Calculated properties

SrBeAsH (No. 156) by PBEsol+D3(BJ) => mean atomic volume 15.2 Å3/atom
HfSi4C5 (P3m1) by PBEsol => electron effective mass 1.01 m_e
CoCuAl2 (Fm-3m), on the lattice of IrCuAl2 by optB88-vdW (remark: doubtful) => net magnetic moment μ 0.00 μB/atom
RbNaZn2As2 (No. 164) by vdW-DF => calculated band gap 0.42 eV
MgLaNO (No. 123) by LAK => electron effective mass 0.26 m_e
MgY3S (No. 221) by SCAN => calculated band gap 0.00 eV
NbVN2 (Imm2) by SevenNet-l3i5 (machine-learned potential) => formation energy -1.01 eV atom⁻¹
fluorite CaF2, uniaxially strained by -2.25% along [111], zero transverse strain by r2SCAN => strain energy 3.800 meV/atom, uniaxial normal stress (compression negative) -3.373 GPa
MgZnHg4Se4Te2 (No. 8), P = 8 GPa by r2SCAN (remark: without LO-TO splitting) => highest optical phonon frequency at Γ 357 cm⁻¹
Sc3S2 (R-3m) by HSE06 => average DOS within approximately ±0.2 eV of the Fermi level 0.575 states/eV per atom
BaLaAl2O6 (No. 225) by PBEsol => bulk modulus 176 GPa
1T-NbTe2, P = 1 GPa by HSE06+D3(BJ) => mean atomic volume 23.5 Å3/atom; vs lab value: NbTe2 (C2/m) at ambient pressure: volume 26.20 Å³/atom (diffraction)